DFT results

Crystal  Symmetry  System  Theory  Remark  Result  measured
NiCo3Si8  R-3m  under biaxial strain of -3% in the (0001) plane, other dimensions fixed  r2SCAN meta-GGA  -  calculated energy gap 0.00 eV  -
NaCl-type lithium hydride  -  -  HSE06@PBE  -  calculated direct gap E_g,dir 3.983 eV  -
Pd3Co3Sb2  P4mm  -  PET-OMat-S (machine-learned potential)  -  c44 54.03 GPa  -
Pb2ZrTiO6  Amm2  -  SevenNet-l3i5 (machine-learned potential)  -  wavenumber of the lowest-lying optical phonon at the Brillouin zone centre (negative if imaginary) 18.46 cm-1  -
IrNbGe  Pnma  -  DFT (PBE)  -  density of electronic states g(E) within roughly 0.4 eV on either side of the Fermi level 0.488 states/eV per atom  -
WVSSe3  P3m1  -  PBE+D3(BJ)  -  magnetic moment 0.15 Bohr magnetons per atom  -
boron nitride  Fmm2  uniaxial [010] strain of -2%  PBE0  -  calculated direct gap E_g,dir 6.658 eV  BN (hexagonal layered, P63/mmc): smallest direct gap = 6.36 eV (film, 300 K, photocurrent excitation spectroscopy)
AlGa2In2Sb5  R3m  -0.75% isotropic strain within the (0001) plane  DFT (PBE)  without LO-TO splitting  maximum zone-center phonon frequency (no LO-TO splitting) 303 cm-1  -
Ga4TeSeS2  P3m1  +0.5% isotropic strain within the (0001) plane  rVV10  -  unit-cell parameter a 3.861 angstrom; c lattice constant 15.85 angstrom; ρ 4.461 g/cc; ⟨d_NN⟩ 2.483 angstrom; shortest S–X distance (X in the first shell) 2.436 angstrom; distance from S to its farthest first-shell neighbor 2.440 angstrom  -
GeMoCSn  R3m  -  r²SCAN+rVV10  -  calculated energy gap 0.00 eV  -
GaKSTe  R3m  -  PET-MAD-S 1.6+D3(BJ) (machine-learned potential)  -  B_0 28 GPa  -
Ti2HfN3  C2/m  under biaxial strain of +3% in the (001) plane, other dimensions fixed  PET-OMat-S (machine-learned potential)  -  strain-induced change in total energy 31.79 meV per atom; average in-plane stress (tensile positive) 15.26 GPa  -